Computed values

[GGA-PBE] monoclinic SnSi7 (Pm, No. 6): average volume per atom = 22.1 Å³ per atom
[SevenNet-0 (machine-learned potential)] trigonal CdZnSSe (P3m1, No. 156), (0001) in-plane biaxial strain of -2.4% (remark: without LO-TO splitting): highest phonon wavenumber at q = 0 (without LO–TO splitting) = 271 cm⁻¹
[PBE+D3(BJ)] W2SSe3 (P-3m1): average volume per atom = 19.2 Å³ per atom
[B3LYP+D3(BJ)-ATM] Ba2BiTaO6 (R-3), +1.6% biaxial strain in the (0001) plane, other dimensions held: calculated band-gap energy = 4.07 eV; vs measured: Ba2BiTaO6 (R-3): band gap = 3.2 eV (film, 40 nm, optical absorption)
[GW (G0W0 from PBE)] zinc-blende SiGe: calculated lowest direct bandgap = 2.471 eV
[GGA-PBE] Mg8S4Se3Te (P3m1): calculated band-gap energy = 1.29 eV
[GGA-PBEsol] hexagonal InGaN2 (P6_3mc, No. 186), pressurized to 2 GPa: average volume per atom = 12.4 Å³ per atom
[SCAN] triclinic WMo3N4 (P-1, No. 2): density of states within about 0.4 eV of the Fermi energy = 0.410 states/eV per atom
[r²SCAN+rVV10] orthorhombic TiTaGeSi3 (C222, No. 21): calculated band-gap energy = 0.00 eV
[GGA-PBE] D022 vanadium trialuminide: elastic stiffness c33 = 261.1 GPa, elastic stiffness c44 = 100.7 GPa, νH = 0.177, isotropic aggregate VP = 8.263 km s⁻¹, isotropic aggregate VS = 5.174 km s⁻¹, elastic-constant Debye temperature TD = 691.8 K
[GGA-PBEsol] orthorhombic Ba2SrHf3O9 (Cmmm, No. 65): average volume per atom = 14.1 Å³ per atom
[DFT-LDA] ZrCo2 (Fd-3m), +1.5% biaxial strain in the (001) plane, other dimensions held: density of states within about 0.2 eV of the Fermi energy = 1.297 states/eV per atom
[r²SCAN+D3(BJ)] rhombohedral BiSbSTe2 (R3m, No. 160): average volume per atom = 30.6 Å³ per atom
[SevenNet-l3i5 (machine-learned potential)] tetragonal Ta2Co (I4/mcm, No. 140), (001) in-plane biaxial strain of +1%: strain energy = 2.652 meV per atom, average in-plane stress (tensile positive) = 2.713 GPa
[GGA-PBE] cubic Ba2YNbO6 (barium yttrium niobate) (Fm-3m, No. 225), uniaxial strain ∥ [111]: -1.5%: calculated lowest direct bandgap = 3.005 eV; vs measured: unstrained Ba2YNbO6 (Fm-3m): band gap = 3.8 eV (powder, diffuse reflectance)
[GGA-PBEsol] orthorhombic WSnSe4 (Pmn2_1, No. 31), pressurized to 2 GPa: density of states within about 0.4 eV of the Fermi energy = 0.417 states/eV per atom
[GGA-PBE] monoclinic Co2Ni3Si10 (C2/m, No. 12), (001) in-plane biaxial strain of -1%: maximum first-shell Ni–neighbour separation r_max = 2.355 Å, strain perpendicular to the (001) plane = 0.893 %
[PET-MAD-S 1.6+D3(BJ) (machine-learned potential)] Sr2ZnMoO6 (Fm-3m), at 7.5 GPa: average volume per atom = 11.8 Å³ per atom; vs measured: Sr2ZnMoO6 (I4/m) at ambient pressure: volume = 12.46 Å³/atom (diffraction)
[PET-MAD-S 1.6 (machine-learned potential)] tetragonal PbSnTe2 (P4/mmm, No. 123), uniaxial strain ∥ [100]: -0.75%: average volume per atom = 33.8 Å³ per atom
[PET-OMat-S (machine-learned potential)] monoclinic TaMo2Cu2Al6 (Cm, No. 8), (001) in-plane biaxial strain of -0.8%: strain energy = 0.922 meV per atom, average in-plane stress (tensile positive) = -1.247 GPa
[DFT-LDA] austenite (elemental iron) (remark: not the ground state): density of states within about 0.2 eV of the Fermi energy = 1.813 states/eV per atom, average Fermi velocity = 3.459 10⁵ m/s, largest single-site spin moment (m_max) = 0.000 Bohr magnetons; vs measured: ordered moment = 0.7 μB (γ, for Fe, neutron diffraction)
[PBE+U] NdAgNi6O8 (R-3): average volume per atom = 11.8 Å³ per atom
[GFN1-xTB (tight binding)] monoclinic AlB3N3P (Cm, No. 8) (remark: without LO-TO splitting): highest phonon wavenumber at q = 0 (without LO–TO splitting) = 1146 cm⁻¹
[PET-MAD-S 1.6 (machine-learned potential)] trigonal Sn2PbSi (P3m1, No. 156): average volume per atom = 32.6 Å³ per atom